First-principles data

When InAl4P5 (R3m) (at 3 GPa) is calculated with DFT (r2SCAN) (remark: without LO-TO splitting), the highest zone-center phonon is 493 cm-1.
When CaZn<sub>5</sub>Te<sub>6</sub> (P3m1, no. 156) is calculated with DFT (r2SCAN) (remark: without LO-TO splitting), the highest zone-center phonon is 247 cm-1.
We ran SevenNet-0 (machine-learned potential) on Ba<sub>3</sub>AlO (Pm-3m, no. 221) (remark: without LO-TO splitting) and found that its highest zone-center phonon is 176 cm-1.
When IrPtCuGa (F-43m, no. 216) is calculated with hybrid DFT (HSE06) (remark: without LO-TO splitting), the highest zone-center phonon is 216 cm-1.
We ran DFT (r2SCAN) on CaLiSb (I4/mmm, no. 139) (remark: without LO-TO splitting) and found that its highest zone-center phonon is 307 cm-1.
We ran hybrid DFT (HSE06) on HfTaNi<sub>4</sub>Si<sub>4</sub> (Cmmm, no. 65) (at 15 GPa) (remark: without LO-TO splitting) and found that its highest zone-center phonon is 597 cm-1.
We ran DFT (r2SCAN) on chalcopyrite zinc germanium diarsenide (I-42d, no. 122) (+2.4% biaxial strain in the (001) plane) (remark: without LO-TO splitting) and found that its highest zone-center phonon is 264 cm-1. Experimentally, unstrained ZnGeAs2 (I-42d) has a highest zone-centre phonon of 276 cm⁻¹ (room-temperature micro-Raman).
When Ti<sub>4</sub>PtCu (P4/mmm, no. 123) is calculated with hybrid DFT (HSE06) (remark: without LO-TO splitting), the highest zone-center phonon is 326 cm-1.
When Sc<sub>2</sub>NiTl (P4/mmm, no. 123) is calculated with hybrid DFT (HSE06) (remark: without LO-TO splitting), the highest zone-center phonon is 249 cm-1.
When Hg4Zn2S3Se3 (P3m1) (-0.75% biaxial strain in the (0001) plane) is calculated with PET-OMAD-S (machine-learned potential) (remark: without LO-TO splitting), the highest zone-center phonon is 315 cm-1.
When ordered Mg<sub>0.75</sub>Zn<sub>0.25</sub>Te (P-43m, no. 215) (+4.5% biaxial strain in the (111) plane) is calculated with DFT (r2SCAN) (remark: without LO-TO splitting), the highest zone-center phonon is 260 cm-1.
When As2SnSe5 (P1) is calculated with rVV10 (remark: without LO-TO splitting), the highest zone-center phonon is 247 cm-1.
We ran r2SCAN+D3(BJ) on ordered GaSe<sub>0.5</sub>S<sub>0.5</sub> (R3m, no. 160) (+1% uniaxial strain along [1-100], other dimensions held) (remark: without LO-TO splitting) and found that its highest zone-center phonon is 346 cm-1. Experiment gives unstrained GaSe0.5S0.5 (alloy, layered hexagonal, P63/mmc) a highest zone-centre phonon of 340 cm⁻¹ (Raman spectroscopy).
We ran PET-MAD-S 1.6 (machine-learned potential) on Pb<sub>3</sub>MgS<sub>3</sub>Se (R3m, no. 160) (remark: without LO-TO splitting) and found that its highest zone-center phonon is 288 cm-1.
When In5AlAs2Sb4 (P3m1) (on the lattice of Ga5AlAs2Sb4) is calculated with DFT (r2SCAN) (remark: without LO-TO splitting), the highest zone-center phonon is 377 cm-1.
We ran DFT (PBEsol) on Y<sub>2</sub>PdAg (P4/mmm, no. 123) (-1% biaxial strain in the (110) plane) (remark: without LO-TO splitting) and found that its highest zone-center phonon is 179 cm-1.
We ran DFT (PBEsol) on Sr<sub>5</sub>MgO<sub>6</sub> (C2/m, no. 12) (remark: without LO-TO splitting) and found that its highest zone-center phonon is 452 cm-1.
We ran PET-OMat-S (machine-learned potential) on ordered Ta<sub>2</sub>W<sub>0.5</sub>Mo<sub>0.5</sub> (P4/mmm, no. 123) (remark: without LO-TO splitting) and found that its highest zone-center phonon is 209 cm-1.
We ran hybrid DFT (HSE06) on ThTlInF<sub>6</sub> (P-6, no. 174) (+3% biaxial strain in the (0001) plane) (remark: without LO-TO splitting) and found that its highest zone-center phonon is 431 cm-1.
We ran HSE03 on ZrTiPd (P4/nmm) (remark: without LO-TO splitting) and found that its highest zone-center phonon is 297 cm-1.
When In<sub>3</sub>Ga<sub>2</sub>AlAs<sub>6</sub> (P-4m2, no. 115) is calculated with PET-OMat-S (machine-learned potential) (remark: without LO-TO splitting), the highest zone-center phonon is 343 cm-1.
When MgCdZn<sub>3</sub>S<sub>5</sub> (R3m, no. 160) is calculated with DFT (r2SCAN) (remark: without LO-TO splitting), the highest zone-center phonon is 398 cm-1.
When BaCu<sub>4</sub>P<sub>2</sub> (Cmmm, no. 65) is calculated with hybrid DFT (HSE06) (remark: without LO-TO splitting), the highest zone-center phonon is 342 cm-1.
We ran r2SCAN+D3(BJ) on YTeBr (Pmmn, no. 59) (+1% biaxial strain in the (001) plane) (remark: without LO-TO splitting) and found that its highest zone-center phonon is 196 cm-1.